Within rVV10, C8H12N4 (space group P-1, #2) (uniaxial strain ε = -2.4% along [001]) is found to have a mean atomic volume of 9 Å³ per atom. As measured, unstrained C8H12N4 (P-1) has a volume of 9.86 Å³/atom (183 K, diffraction).
HfTaGe (space group I4/mmm, #139) was studied in r²SCAN, where its mean atomic volume equals 18 Å³ per atom.
Within PET-MAD-S 1.6 (machine-learned potential), CsAsCl6 (space group R-3m, #166) is found to have a mean atomic volume of 31 Å³ per atom.
CePtSi (space group I41md, #109) (at 1.5 GPa) was studied in r²SCAN, where its mean atomic volume equals 20 Å³ per atom.
Within PBEsol, Zn2GeTe4 (space group I-42m, #121) is found to have a hole effective mass (harmonic mean over directions) of 0.210 m_0.
MgNa2SnTe4 (space group I-4, #82) was studied in LDA, where its hole effective mass (harmonic mean over directions) equals 0.439 m_0.
Within optB88-vdW, Pt3Si (space group C2/m, #12) is found to have an electronic density of states near the Fermi level (within about 0.2 eV) of 0.213 states/eV per atom.
Within PBEsol, AlCo3Ag (space group R3m, #160) is found to have a mean atomic volume of 12 Å³ per atom.
Within PBEsol, La3Cu3Sb4 (space group I-43d, #220) (at 4 GPa) is found to have a length of lattice vector a of 9.601 Å, a theoretical density of 8.215 g/cm³, a mean nearest-neighbor separation of 2.754 Å, a shortest Cu–neighbor distance in the first coordination shell of 2.675 Å, a distance from copper to the furthest atom in its first coordination sphere of 2.940 Å and a dilatation ΔV/V of -4.447 %. In experiments on La3Cu3Sb4 (I-43d) at ambient pressure, a = 9.83 Å.
Within HSE06, NpH2 (neptunium dihydride) (space group Fm-3m, #225) (+1.6% biaxial strain parallel to (001)) (remark: not the ground state) is found to have a calculated bandgap of 0.0 eV.
VFeCoGa (space group F-43m) (-1.6% uniaxial strain along [001]) was studied in WC, where its net magnetization equals 0.2 μ_B/atom.
LiBiOSe (space group P4/nmm, #129) was studied in HSE12, where its calculated bandgap equals 2.2 eV.
Within HSEsol, Ba2Pt3CuSn4 (space group P-4m2) (at 1 GPa) is found to have a calculated bandgap of 0.0 eV.
Within HSE06+D3, COTe (space group R3m, #160) (uniaxial strain ε = +2% along [11-20]) is found to have a calculated bandgap of 4.0 eV.
Within PET-MAD-S 1.6 (machine-learned potential), Zr4GeCdC2 (space group P-6m2) (remark: without LO-TO splitting) is found to have a top zone-centre optical mode of 565 cm⁻¹.
ordered InP0.4As0.6 (space group I-4m2, #119) was studied in r²SCAN, where its mean atomic volume equals 27 Å³ per atom.
BiTe (bismuth monotelluride) (space group F-43m, #216) was studied in LDA, where its energy relative to the rock-salt phase equals 360.4 meV/atom.
Within SCAN, Rb2K2MgBi2 (space group R-3m, #166) (remark: doubtful: it includes the strain energy of another functional's geometry) is found to have an E_f of -0.4 eV per atom.
FeAlSn (space group I4mm, #107) (+1.5% biaxial strain parallel to (001)) was studied in vdW-DF-cx, where its calculated bandgap equals 0.0 eV.
YGa6As7 (space group R3m, #160) was studied in HSE06, where its E_f equals -0.5 eV per atom.
CoGe (cobalt monogermanide) (space group P6/mmm, #191) was studied in r²SCAN, where its second-order elastic constant C33 equals 356.7 GPa, its second-order elastic constant C44 equals 96.64 GPa, its Poisson's ratio (Voigt–Reuss–Hill average) equals 0.252, its longitudinal wave velocity of the polycrystalline aggregate equals 6.271 km s⁻¹, its v_t (polycrystal) equals 3.609 km s⁻¹ and its θ_D from the mean sound velocity equals 501.6 K. In the lab, CoGe (P213) shows a Debye temperature of 403 K (calorimetric, T^3 term of the low-temperature heat capacity).
Cd5Cu (space group Cmmm, #65) was studied in r²SCAN, where its distance from copper to the furthest atom in its first coordination sphere equals 3.044 Å.
Within PBEsol, ordered K2Cd0.5Zn0.5Sn (space group C2/m, #12) is found to have a Hill shear modulus of 8.86 GPa, an aggregate Young's modulus Y (VRH) of 22.40 GPa, a Poisson's ratio (Voigt–Reuss–Hill average) of 0.264, a longitudinal wave velocity of the polycrystalline aggregate of 2.858 km s⁻¹, a v_t (polycrystal) of 1.619 km s⁻¹ and a θ_D from the mean sound velocity of 163.7 K.
Within optB88-vdW, PbBeS2 (space group R-3m, #166) (at 1.5 GPa) is found to have an electronic density of states near the Fermi level (within about 0.2 eV) of 0.072 states/eV per atom.
Within SevenNet-l3i5 (machine-learned potential), TlBr2I (space group P63/mmc) is found to have a mean atomic volume of 50 Å³ per atom.
Within HSE06, fluorite-type tin dioxide is found to have a calculated lowest direct bandgap of 3.097 eV. When SnO2 (rutile, P42/mnm) is measured, the band gap is 3.5 eV.
Within SevenNet-0+D3(BJ) (machine-learned potential), SrLa2S2F4 (space group I4/mmm, #139) is found to have a Hill shear modulus of 38.77 GPa, an aggregate Young's modulus Y (VRH) of 101.1 GPa, a second-order elastic constant C11 of 136.7 GPa, a second-order elastic constant C12 of 49.74 GPa, a second-order elastic constant C13 of 67.11 GPa and a second-order elastic constant C33 of 132.3 GPa.
Zn3TlFeO6 (space group R3m, #160) was studied in PBEsol, where its mean atomic volume equals 12 Å³ per atom.
C6H8P2 (space group P21/c, #14) was studied in r²SCAN+D3(BJ) (remark: doubtful: the cell isn't fully relaxed), where its E_f equals 0.0 eV per atom.
Within PBEsol, thortveitite-type magnesium pyrophosphate is found to have an electron effective mass of 0.46 m_0.
Within optB88-vdW, GeSi5C5Sn (space group Pmm2, #25) is found to have an electronic density of states near the Fermi level (within about 0.4 eV) of 0.121 states/eV per atom.
NaScSSe (space group R3m, #160) was studied in PBE0, where its calculated bandgap equals 3.1 eV.